First-principles data

crystal; symmetry; measured; method; D(E) averaged from about 0.2 eV below to about 0.2 eV above E_F [states/eV per atom]; ⟨v_F⟩ [10⁵ m/s]; spin polarization near E_F [%]; maximum site-projected spin moment [μB]
L12 Mn3Ge; Pm-3m; ordered moment = 0.87 μB (powder, for Mn, saturation magnetisation per Mn); mBEEF; 0.860; 1.573; -77.99; 2.373